Sr2TiSnO6 (I4/m), at 6 GPa by mBJ => calculated band gap 4.14 eV
GaN, sheet by PBE+D3 => calculated band gap 1.89 eV
ordered Sn0.5Ge0.5Sb2Te4, sheet, uniaxial ΔL/L0 = +0.8% along the in-plane direction orthogonal to a shortest lattice vector by HSE06 (remark: doubtful: the k-points may have missed a band edge, or a crossing of bands) => calculated band gap 0.32 eV
PbNbCSn (P3m1), at 2 GPa by PBE+SOC => calculated band gap 0.00 eV
rubidium cadmium fluoride (RbCdF3) (Pm-3m) by HSE06@PBE => calculated band gap 5.08 eV
ordered Sn0.5Ge0.5S0.5Se0.5 (Pmc21) by PBE0@PBE => calculated band gap 1.67 eV
SnSeS (P3m1) by HSE06@PBE => calculated band gap 1.38 eV [expt.: SnSeS (alloy, P-3m1): band gap = 1.59 eV (nanostructure, diffuse reflectance)]
indium(I) chloride (InCl) (Cmcm), uniaxial [010] strain of +1.2% by HSE06@PBE => calculated band gap 1.24 eV
HfNi12Ga3 (P4/mmm) by r2SCAN => calculated band gap 0.00 eV
PtNi5 (Cmmm), without spin polarization by TPSS => calculated band gap 0.00 eV
MnCo4Ni3 (P-4m2), +1.5% (100) biaxial strain by PBEsol => calculated band gap 0.00 eV
NaLaHfTiO6 (F-43m) by PBEsol => calculated band gap 2.41 eV
TiSiN2O (Cc) by mBJ => calculated band gap 3.02 eV
MgTiO3 (P4mm) by HSE06 => calculated band gap 4.73 eV [expt.: MgTiO3 (geikielite, R-3): band gap = 3.7 eV]
Ga2AlNP2 (Imm2) by HSE06@PBE => calculated band gap 1.09 eV
SiH (P-3m1) by GLLB-SC => calculated band gap 3.24 eV
YInGa2Al2P6 (Cm), -2.4% (010) biaxial strain, out-of-plane dimension fixed by GLLB-SC => calculated band gap 2.23 eV
Ba2HfO4 (I4/mmm), -3% uniaxial strain along [001], other dimensions held by PBE => calculated band gap 3.40 eV
bismuth oxybromide (BiOBr) (Pnma), +2.25% (001) biaxial strain, out-of-plane dimension fixed by HSEsol => calculated band gap 3.63 eV [expt.: unstrained BiOBr (phase not stated): band gap = 2.73 eV (pristine photocatalyst)]
2H-silicon carbide, uniaxially strained by -1.5% along [0001], zero transverse strain by LDA => calculated band gap 2.22 eV [expt.: unstrained SiC (2H, P63mc): band gap = 3.2 eV]
Sn4S2SeTe (Pm) by rev-vdW-DF2 => calculated band gap 0.41 eV
ordered ScTa0.5Nb0.5O4 (P2), uniaxial [001] strain of -0.75% by r2SCAN => calculated band gap 4.18 eV
ordered MgSe0.25Te0.75 (P3m1), +1% (0001) biaxial strain, out-of-plane dimension fixed by HSE06@PBE => calculated band gap 2.67 eV
scandium niobate (ScNbO4) (Cmmm), under +2.4% shear between [100] and [001] by HSEsol => calculated band gap 3.50 eV [expt.: unstrained ScNbO4 (monoclinic wolframite-type, P2/c): band gap = 4.8 eV (powder, UV-vis diffuse reflectance)]